DFT results

NiCo, thin (001)-oriented layer, thickness ≈ 8 Å, indexed as {10-11} in the underlying hexagonal cell, Mn substituted for the outermost Co by DFT-r2SCAN -> theoretical VBM–CBM gap 0.00 eV
InY<sub>3</sub>Mg<sub>2</sub> (P-3m1) by DFT-HSE06 -> theoretical VBM–CBM gap 0.00 eV
ordered GaTe<sub>0.5</sub>S<sub>0.5</sub> (C2/m) by HISS -> theoretical VBM–CBM gap 1.70 eV
(110) AlZnCa<sub>4</sub> surface (P4/mmm), 10.4 Å thick by WC -> theoretical VBM–CBM gap 0.00 eV
trigonal Hf2Ni4ZnIn(10-10) surface (P-3m1), 7.2 Å film by DFT-HSE06 -> theoretical VBM–CBM gap 0.00 eV
(100) Na<sub>2</sub>CsH<sub>3</sub> surface (Immm), 8.2 Å thick by DFT-r2SCAN -> theoretical VBM–CBM gap 3.68 eV
NiCoFe<sub>2</sub> (R3m) by HISS -> theoretical VBM–CBM gap 0.00 eV
(100) H<sub>2</sub>V<sub>2</sub>O<sub>5</sub> surface (C2/m), 6.0 Å thick by PBEsol+DMFT -> theoretical VBM–CBM gap 0.00 eV [measured: H2V2O5 (C2/m): optical gap 1.2 eV (nanostructure, absorption onset from reflectance)]
PbHfO3 (R-3) by DFT-HSE06 -> theoretical VBM–CBM gap 3.93 eV [measured: PbHfO3 (perovskite, Pbam): band gap 3.4 eV (optical measurement)]
CuNaBrI (P3m1) by DFT-PBEsol -> theoretical VBM–CBM gap 1.35 eV
(001) ZrCuNaTe<sub>3</sub> surface (Pnma), 5.4 Å thick by HISS -> theoretical VBM–CBM gap 1.53 eV
YFBr<sub>2</sub> (Immm), nanosheet, 3 layers thick by DFT-r2SCAN -> theoretical VBM–CBM gap 4.19 eV
La2ZnSi (P21/m), (010) surface, 8.2 Å film by vdW-DF3-opt1 -> theoretical VBM–CBM gap 0.00 eV
(10-11) Cu<sub>3</sub>Si<sub>2</sub> surface (R-3m), 4.6 Å thick by DFT-HSE06 -> theoretical VBM–CBM gap 0.00 eV
Na<sub>2</sub>BeSiSe<sub>4</sub> (I-4) by evGW0@r²SCAN -> theoretical VBM–CBM gap 4.47 eV
BeO (beryllium oxide) (F-43m), (110) facet, 5.4 Å thick by HISS -> theoretical VBM–CBM gap 8.11 eV [measured: bulk BeO (wurtzite, P63mc): band gap 10.6 eV]
NiBa<sub>2</sub>F<sub>6</sub>, thin (0001)-oriented layer, about 9 Å thick, orientation given in the ordered crystal's axes, with calcium in place of the outermost barium by DFT-HSE06 -> theoretical VBM–CBM gap 6.45 eV
Ag2CdGeSe3Te (Cm) by DFT-HSE06 -> theoretical VBM–CBM gap 0.70 eV
(100) Al<sub>2</sub>ScLaO<sub>6</sub> surface (Imm2), 7.9 Å thick by DFT-PBEsol (remark: doubtful: the cell's symmetry or starting geometry may have kept it from a lower structure) -> theoretical VBM–CBM gap 3.05 eV
NiHfSi<sub>2</sub> (P4/nmm) by DFT-HSE06 -> theoretical VBM–CBM gap 0.00 eV
SnPd<sub>5</sub>Te<sub>2</sub> (I4/mmm) by rVV10 -> theoretical VBM–CBM gap 0.00 eV
galena (lead sulfide) (Fm-3m), (110) facet, 12.5 Å thick by DFT-r2SCAN -> theoretical VBM–CBM gap 1.43 eV [measured: bulk PbS (Fm-3m): band gap 0.41 eV (direct)]
CdBaOS, thin (11-20)-oriented layer, about 8 Å thick, orientation given in the ordered crystal's axes, with lead in place of the outermost barium by HISS+SOC -> theoretical VBM–CBM gap 3.79 eV
(10-10) In<sub>3</sub>P<sub>2</sub>As surface (P6<sub>3</sub>mc), 3.6 Å thick by DFT-HSE06 -> theoretical VBM–CBM gap 2.33 eV